Simulation summary

formula, symmetry, method, energy of formation [eV per atom], measured
Mo3SbSe5, "Cm, monoclinic", r2SCAN+rVV10, -0.6, -
CsTa6C3Se6, P-31m, DFT (r2SCAN), -1.0, -
Y3Al, "Pm-3m, cubic", DFT (r2SCAN), -0.2, -
Mn4Pd2Ge3, "Amm2, orthorhombic", DFT (r2SCAN), -0.3, -
CeSiO4, "I41/amd, tetragonal", DFT (r2SCAN), -3.3, "formation enthalpy -1972 kJ/mol (powder, 298 K, oxide melt solution calorimetry)"
Li2GdAlNb20O32, "P1, triclinic", DFT (r2SCAN), -2.5, -
BeThN2, Pnma, r2SCANh, -1.5, -
Al2Ge2O7, "C2/c, monoclinic", DFT (r2SCAN), -2.5, -
K2Zn2ZrS5, "Cmcm, orthorhombic", DFT (r2SCAN), -1.4, -
ordered Cd0.5Zn0.5As2, "P21/c, monoclinic", hybrid DFT (HSE06), -0.2, -
MgSi2B12, Cmc21, DFT (r2SCAN), -0.1, -
zinc-blende GeSi, F-43m, DFT (r2SCAN), 0.0, -
LaYO3, "Cm, monoclinic", hybrid DFT (HSE06), -3.6, -
NiMnF4, P21/c, r2SCAN+U, -2.6, -
Er2OsPt, "Fm-3m, cubic", DFT (r2SCAN), -0.8, -
Na2MgSnSe4, P4/nbm, r2SCAN+rVV10, -1.0, -
TaMo5N9, "Cm, monoclinic", DFT (r2SCAN), -0.7, -
PbSn3(SO4)4F8, "P1, triclinic", r2SCAN+rVV10, -1.8, -
Li2Mg3SnP4, "P-42m, tetragonal", DFT (r2SCAN), -0.7, -
Ta9S, "P4/mmm, tetragonal", r2SCAN+rVV10, -0.2, -
Lu2Y5Ni2, "C2/c, monoclinic", r2SCAN+rVV10, -0.2, -
Pb7EuTh8Cl48, "P-3, trigonal", r2SCAN+rVV10, -2.2, -
Os2TiSn, Fm-3m, r2SCAN+rVV10, -0.3, -
VS3, P21/m, r2SCAN+rVV10, -0.8, -